CoF3 (space group R-3c), (10-10) surface, 5.9 Å film
functional: PBE+U
remark: not the ground state
maximum spin magnetic moment on a single atom: 3.178 μ_B

Mg4AsBr3Cl2 (space group P-62m, hexagonal), Cu on the Mg site (Cu_{Mg}) (next to 2 As and 3 Br), 6.25% Cu substitution
functional: DFT (PBEsol)
remark: doubtful: the cell's symmetry or starting geometry may have kept it from a lower structure
maximum spin magnetic moment on a single atom: 0.249 μ_B

VHfO4 (space group Pmn2_1, orthorhombic)
functional: AM05
maximum spin magnetic moment on a single atom: 0.784 μ_B

TiSrLiH6 (space group F-43m, cubic)
functional: revPBE
maximum spin magnetic moment on a single atom: 0.655 μ_B

CuCdMg4O6 (space group P2/m, monoclinic), N on the O site (N_{O}) (site 1 of 4), 4.17% N substitution
functional: PW91
maximum spin magnetic moment on a single atom: 0.655 μ_B

CdCl2-type cobalt dichloride, sheet, thickness of 4 layers
functional: LAK
maximum spin magnetic moment on a single atom: 2.667 μ_B

VTiO4 (space group Pmn2_1, orthorhombic), (100) face, 3.7 Å slab
functional: PBE+U
maximum spin magnetic moment on a single atom: 0.845 μ_B

rhombohedral BFO
functional: DFT (PBEsol)
maximum spin magnetic moment on a single atom: 3.611 μ_B
observed: ordered moment 3.8 μB (for Fe, approximate)

FeMgF4 (space group Cmmm, orthorhombic), (100) face, 6.7 Å slab
functional: DFT (PBEsol)
maximum spin magnetic moment on a single atom: 3.316 μ_B

cesium trichlorocobaltate(II) (space group P6_3/mmc, hexagonal)
functional: DFT (PBE)
maximum spin magnetic moment on a single atom: 2.480 μ_B
observed: ordered moment 3.11 μB (single crystal, for Co, neutron diffraction)

VLi2O3 (space group Cc, monoclinic), (010) face, 12.7 Å slab
functional: DFT (PBE)
maximum spin magnetic moment on a single atom: 1.103 μ_B

AgEuAs (space group P6_3/mmc, hexagonal)
functional: SCAN
maximum spin magnetic moment on a single atom: 6.639 μ_B

beta-manganese(II) pyrovanadate (space group C2/m, monoclinic)
functional: HSE06 hybrid DFT
remark: not the ground state
maximum spin magnetic moment on a single atom: 4.069 μ_B
observed: Mn2V2O7 (alpha, triclinic, P-1): ordered moment 5.19 μB (single crystal, for Mn, 4 K, single-crystal neutron diffraction refinement)

iron thiophosphate, sheet
functional: DFT (PBEsol)
maximum spin magnetic moment on a single atom: 2.657 μ_B

ZrHf3O8 (space group Amm2, orthorhombic), Nb on the Hf site (Nb_{Hf}) (site 1 of 2), 1 out of 6
functional: r2SCAN meta-GGA
remark: doubtful: two programs disagree under PBEsol
maximum spin magnetic moment on a single atom: 0.767 μ_B

FeCo2 (space group P-6m2), (11-20) surface, 7.3 Å film
functional: r2SCAN meta-GGA
maximum spin magnetic moment on a single atom: 3.123 μ_B